Simulation summary

Q: What does PBE+D3 give for a 2D form of SnHgSe$_2$ in Cm, No. 8 (3-layer stack)?
A: The ionization energy is 5.37 eV.

Task: estimate the DFT (PBE) result for the (001) surface of SnS$_2$ in Fd$\bar{3}$m, No. 227 (thickness t = 7.9 Å).
Answer: ionization energy 6.00 eV
Measurements on SnS2 (2H polytype, hexagonal layered, P-3m1) find an ionisation energy of 6.44 eV (single crystal, (001) face, 300 K, XPS valence band and secondary electron cut-off).

Q: What does TPSS give for a (10-10) film of GaN (about 8 Å thick, with In for the outermost Ga)?
A: The ionization energy is 4.65 eV.

Q: What does DFT (PBEsol) give for the (111) surface of Cs$_2$TiCl$_6$ in Fm$\bar{3}$m, No. 225 (thickness t = 5.9 Å)?
A: The ionization energy is 6.66 eV.

Task: estimate the DFT (LDA) result for the (010) surface of Bi$_3$SbSeTe$_5$ in Cm, No. 8 (thickness t = 4.3 Å).
Answer: ionization energy 4.82 eV

Task: estimate the PBE+D4 result for the (0001) surface of GaInO$_3$ in R$\bar{3}$, No. 148 (thickness t = 9.4 Å).
Answer: ionization energy 6.35 eV

Task: estimate the hybrid DFT (HSE06) result for a sheet of GeBiSbSe4 in R3m (1 layer) (remark: doubtful).
Answer: ionization energy 5.26 eV

Task: estimate the DFT (PBE) result for the (11$\bar{2}$0) surface of Pb$_3$SSe$_2$ in P$\bar{3}$m1, No. 164 (thickness t = 4.3 Å).
Answer: ionization energy 4.81 eV

Q: What does MS2 give for a slab cut parallel to the (110) plane of CuCl (roughly 9 angstroms thick)?
A: The ionization energy is 5.22 eV.

Q: What does DFT (PBEsol) give for the (101) surface of SrBaH$_4$ in P4/mmm, No. 123 (thickness t = 10.6 Å)?
A: The ionization energy is 4.06 eV.

Task: estimate the DFT (PBEsol) result for the (10$\bar{1}$0) surface of InN (thickness t = 9.3 Å).
Answer: ionization energy 5.26 eV

Q: What does HSE06@PBE give for the (11$\bar{2}$0) surface of YNbN$_2$S in P$\bar{6}$m2, No. 187 (thickness t = 3.6 Å)?
A: The ionization energy is 6.72 eV.

Q: What does HSE06@PBE give for the (11$\bar{2}$0) surface of K$_4$ZnP$_2$ in R$\bar{3}$m, No. 166 (thickness t = 11.3 Å)?
A: The ionization energy is 3.15 eV.

Q: What does PBEsol+D3(BJ) give for the (11$\bar{2}$0) surface of In$_2$PAs in R3m, No. 160 (thickness t = 6.4 Å)?
A: The ionization energy is 5.10 eV.

Task: estimate the HSE06@PBE result for the (100) surface of HfZrO4 in I-4m2 (6.0 Å film).
Answer: ionization energy 7.70 eV

Q: What does DFT (LDA) give for the (110) surface of diamond-cubic Ge in Fd-3m (10.1 Å film, hydrogen-capped)?
A: The ionization energy is 4.44 eV.